Ti3Au3Zn3Al2Ga in P-1 by DFT-r2SCAN => volume 15.6 Å³ per atom
CuAlSSe in P1, P1 order with 58% unlike pairs by DFT-HSE06 => volume 20.2 Å³ per atom
Cd<sub>2</sub>SeTe in P3m1, trigonal by DFT (LDA) => volume 30.5 Å³ per atom
Fe<sub>5</sub>RhPt<sub>2</sub> in I4/mmm, tetragonal, ε<sub>biax</sub> = +1% in the (001) plane by MACE-MPA-0 (machine-learned potential) => volume 13.5 Å³ per atom
cobalt phosphoselenide in P2<sub>1</sub>/c, monoclinic, ε<sub>biax</sub> = -1.2% in the (100) plane by DFT-HSE06 => volume 14.4 Å³ per atom
Hf<sub>4</sub>Se<sub>2</sub>TeS<sub>5</sub> in Cm, monoclinic by SCAN+rVV10 => volume 24.3 Å³ per atom
tetragonal CHN in I4mm, tetragonal, P = 2 GPa by HSE06+D3 => volume 11.4 Å³ per atom
Cd<sub>7</sub>Sn<sub>2</sub> in P-31m, trigonal by MACE-MPA-0 (machine-learned potential) => volume 24.5 Å³ per atom
LaZn<sub>2</sub>In in Cmcm, orthorhombic by PET-OMat-S (machine-learned potential) => volume 22.7 Å³ per atom
Ti<sub>6</sub>NiAl in Pm-3, cubic, ε<sub>biax</sub> = +0.5% in the (001) plane by DFT-PBEsol => volume 15.3 Å³ per atom
magnesium sulfide in P3m1, trigonal by DFT-PBEsol => volume 22.5 Å³ per atom [measured: MgS (Fm-3m): volume = 17.61 Å³/atom (diffraction)]
In<sub>4</sub>B<sub>2</sub>P<sub>5</sub>As in P3m1, trigonal by DFT-r2SCAN => volume 21.4 Å³ per atom